bcc Nb; DFT (LDA); DOS within ~0.2 eV of EF: 1.461 states/eV per atom; mean carrier speed at the Fermi energy: 5.775 10⁵ m/s; Voigt–Reuss–Hill shear modulus: 18.85 GPa; Young's modulus (Voigt–Reuss–Hill average): 54.74 GPa; elastic stiffness coefficient c11: 265.9 GPa; elastic stiffness coefficient c12: 152.8 GPa; vs lab value: shear modulus 37.1 GPa (polycrystal, ultrasonic interferometry), Young's modulus 103.4 GPa (298 K), C11 236 GPa (bcc, single crystal), C12 134.5 GPa (bcc)
Ta3Nb (Fm-3m, no. 225); DFT (PBE); vL (polycrystal): 4.316 km s⁻¹; isotropic aggregate VS: 2.034 km s⁻¹; elastic Debye temperature θD: 258.9 K; vs lab value: Nb0.25Ta0.75 (alloy, Im-3m): Debye temperature 260 K
hexagonal La2O2S, 8 GPa; DFT (PBEsol); a-axis length: 3.937 Å; c: 6.703 Å; density ρ: 6.308 g/cm3; ⟨dNN⟩: 2.472 Å; shortest S nearest-neighbour distance: 2.934 Å; longest S–neighbour distance in the first coordination sphere: 2.934 Å; vs lab value: La2O2S (P-3m1) at ambient pressure: density 5730 kg/m³; La2O2S (P-3m1) at ambient pressure: a = 4.049, c = 6.939 Å (single crystal)
Cd3HgTe4 (P-43m, no. 215); r2SCAN+D3(BJ); calculated bandgap energy: 0.76 eV; vs lab value: Cd0.75Hg0.25Te (alloy, F-43m): optical gap 1.03 eV (film, electrodeposited, annealed at 300 C, optical absorption)
hexagonal diamond Si (P6_3/mmc, no. 194), +2.4% [11-20] uniaxial strain, lateral dimensions fixed; PET-OMAD-S (machine-learned potential); ΔE vs. the undeformed cell: 5.140 meV/atom; longitudinal stress in uniaxial tension (+) or compression (−): 3.400 GPa
Mg2Si (Fm-3m, no. 225), -2.25% [110] uniaxial strain, lateral dimensions fixed; DFT (r2SCAN); ΔE vs. the undeformed cell: 4.449 meV/atom; longitudinal stress in uniaxial tension (+) or compression (−): -3.057 GPa
PtAg (R-3m, no. 166), cell parameters taken from PtCu; MACE-MPA-0 (machine-learned potential); frequency of the lowest Γ-point optical mode (negative values denote imaginary frequencies): 119.9 1/cm
TiSiC2 (P-4m2, no. 115), -2% (110) biaxial strain; DFT (PBEsol); (110) out-of-plane strain: 2.405 %
AgAl (Pmmn, no. 59); DFT (PBE); DOS within ~0.2 eV of EF: 0.258 states/eV per atom; mean carrier speed at the Fermi energy: 9.213 10⁵ m/s
InAlP2 (P3m1, no. 156), +1.6% biaxial strain parallel to (0001), zero out-of-plane strain; GLLB-SC; directional harmonic mean hole mass ⟨1/mh*⟩⁻¹: 0.362 m_e
2H-GeC, +2% biaxial strain parallel to (0001), zero out-of-plane strain; B3LYP; calculated bandgap energy: 3.83 eV
fcc Ir (Fm-3m), -1.5% biaxial strain in the (001) plane; DFT (LDA); DOS within ~0.2 eV of EF: 0.871 states/eV per atom; mean carrier speed at the Fermi energy: 8.233 10⁵ m/s; direction-averaged ωp: 11.05 eV; ħω_p,ab: 10.96 eV; c-axis Drude plasma frequency: 11.22 eV; ρ × λ (directional average): 3.586 10⁻¹⁶ Ω m²; vs lab value: Ir (Fm-3m): product of resistivity and mean free path 3.8 10⁻¹⁶ Ω m² (film, 295 K, by Fuchs' model, Fuchs-Sondheimer fit of resistivity against thickness)